Crystal  Symmetry  Theory  ΔHf [eV/atom]  observed
HgUF6  #84  r2SCAN+U  -3.1  -
Pr3Zr2Sb3  P4/mmm  r2SCAN+rVV10  -1.0  -
Ta3Pt  #223  DFT (PBE)  -0.4  -
cubic Rb2MnF6  -  r2SCAN+U  -2.9  -
Fe2CrBr6  #58  r2SCAN+U+rVV10  -0.8  -
ZrPd2Cd  #225  DFT (r2SCAN)  -0.6  -
KCr3O8  #12  r2SCAN+U  -2.0  -
MnAs  #194  DFT (r2SCAN)  -0.4  MnAs (kaneite, P63/mmc): formation enthalpy -57.3 kJ/mol (single crystal, 298.15 K)
Cu4Mn5F18  #5  DFT (r2SCAN)  -2.4  -
C49 TiSi2  #63  DFT (PBE)  -0.6  TiSi2 (Fddd): formation enthalpy -170 kJ/mol (give or take 0.029, by high-temperature calorimetry)
Ti2W2Os2Si3  #46  DFT (PBE)  -0.5  -
Sr2MnUO6  #148  r2SCAN+U  -3.1  -